DFT results

HISS gives TiTaCu₅Pt (space group Pmm2) ((001) biaxial strain, ε = -2.4%) a calculated band gap of 0.0 eV.

r²SCAN+D3(BJ) gives C18H12N2O2 (space group C2) (remark: doubtful) a hole mass (harmonic mean over directions) of 4.684 m_e.

DFT-r2SCAN predicts that BaZnBi₂ (space group I4/mmm) has a lattice constant a of 4.635 Å, a lattice constant c of 24.13 Å, a density of 7.952 g/cm³ and a mean distance to the nearest neighbour of 3.147 Å. Measurements on BaZnBi2 (I4/mmm) find a = 4.853, c = 22.011 Å (tetragonal, isostructural with SrMnBi2, powder XRD refinement) and a density of 7.98 g/cm³ (SrZnBi2 type, single crystal, X-ray density, X-ray diffraction).

DFT-r2SCAN gives Sr₅BiPO₂ (space group Cm) an onset of strong absorption (10 per μm) of 2.204 eV, a reflectance at 589 nm of 28.87 %, a refractive index at 589 nm of 3.285, an extinction coefficient at 589 nm of 0.336, a refractive index at 193 nm of 1.382 and an extinction coefficient at 193 nm of 1.333.

DFT-r2SCAN predicts that RuAgF6 (space group R-3) (-2.4% uniaxial strain along [0001]) has a net moment of 0.4 μB per atom.

DFT (LDA) predicts that V₄Ni₃ (space group P6/mmm) has an energy of formation of -0.2 eV per atom.

HSE12 gives Pt₅Al₇ (space group Amm2) (cell parameters taken from Ag₅Al₇) a calculated band gap of 0.0 eV.

PET-OMat-S (machine-learned potential) predicts that Si₂CN₄ (space group Aea2) ((010) biaxial strain, ε = -1.5%) has a volume of 13 Å³ per atom.

DFT-r2SCAN gives Mo₁₅Ru (space group Pm3̄m) a calculated band gap of 0.0 eV.

DFT-PBEsol gives Ti₄SnSb (space group P6̄m2) a density of states within about 0.2 eV of the Fermi level of 1.136 states/eV per atom.

r²SCANh gives Mg₂SiO₄ (space group P3̄m1) a calculated smallest direct gap of 6.513 eV. As measured, Mg2SiO4 (forsterite, Pnma) has a band gap of 8.8 eV (298 K, approximate value).

SCAN+rVV10 predicts that NbCr3C4 (space group Pm-3m) (-3% biaxial strain in the (001) plane) (remark: doubtful) has an energy relative to the unstrained cell of 33.81 meV/atom and a mean in-plane stress, positive in tension of -20.37 GPa.

DFT (LDA) gives PdNiSi (space group P4/nmm) a volume of 12 Å³ per atom.

PBEsol+DMFT predicts that Mn2CrSe4 (space group P-42m) has a largest lasting moment of a d shell in the paramagnet of 3.780 μB and a largest instantaneous moment of a d shell of 3.918 μB.

rev-vdW-DF2 predicts that ordered Ge₀.₂₅Sn₀.₇₅S₁.₇₅Te₀.₂₅ (space group P3m1) has an energy of formation of -0.4 eV per atom.

DFT-PBEsol gives InScN2 (space group P-3m1) (P-3m1 order with 25% unlike pairs) a volume of 14 Å³ per atom.